crystal; space group; case; theory; remark; volume per atom [Å3/atom]; experimental value
La2AuAg3; Pmm2, orthorhombic; pressure: 2 GPa; DFT-HSE06; -; 24.2; -
InSc; P4/mmm, tetragonal; -; PET-OMat-S (machine-learned potential); -; 22.6; -
Ni2TaPO7; Cm, monoclinic; -; HISS; not the ground state; 11.8; -
YCoAl2; Cmcm, orthorhombic; uniaxial [100] strain of +1.5%; MS-PBEl; -; 17.8; -
PdC2; Pa-3, cubic; -; DFT (LDA); -; 9.7; -
TiRuCN; R-3m, rhombohedral; -; r2SCAN+SOC; -; 10.1; -
magnesium metasilicate post-perovskite; -; uniaxial [010] strain of -1%; SCAN+rVV10; -; 8.0; unstrained MgSiO3 (Pbca): volume 10.39 Å³/atom (diffraction)
InAl2PAs2; I-4m2, tetragonal; pressure: 2 GPa; DFT-r2SCAN; -; 23.1; -
CuAg2; Fmmm, orthorhombic; -; DFT-r2SCAN; doubtful: the cells may differ in a second way, such as a distortion that only some of them made, so their differences needn't come from the stated change; 15.4; -
B3N2Sb; P3m1, trigonal; -; DFT-r2SCAN; -; 10.3; -
AgSnGaF6; P312; -; AM05; -; 15.2; -
gallium nitride; -; -; r2SCAN+rVV10; -; 11.3; volume 11.52 Å³/atom (diffraction)
GaAl4P2As3; I-4m2; -1.5% uniaxial strain along [110]; PET-OMat-S (machine-learned potential); -; 22.3; -
NbRhCu4; F-43m; -; r2SCAN+SOC; -; 12.7; -
Al4PtNi; P2/m, monoclinic; -; DFT-HSE06; -; 14.1; -
HfTaNi4Si4; Cmmm, orthorhombic; -; optB88-vdW; -; 13.3; -
MgSnSe2; P-3m1; -; DFT-PBEsol; -; 23.8; -
TiAl3-type VPd3; -; -; GAM; doubtful; 15.5; volume 14.34 Å³/atom (diffraction)
HfMoCo4; F-43m, cubic; -; SevenNet-l3i5 (machine-learned potential); -; 12.8; -
HfSn5Se12; C2, monoclinic; -; PBE0; doubtful: it relaxed to a cell whose proportions differ from the given one's by over 8%; 37.3; -
wurtzite aluminum antimonide; P63mc, hexagonal; -; DFT-PBEsol; -; 29.1; AlSb (F-43m): volume 28.86 Å³/atom (diffraction)
ScPO3; R3m, rhombohedral; -; DFT-PBEsol; -; 14.0; -
HgBe4S5; I-4m2; -; DFT-PBEsol; -; 16.0; -
Ba4Ge3O10; I4/mmm; -; SOGGA; -; 12.9; -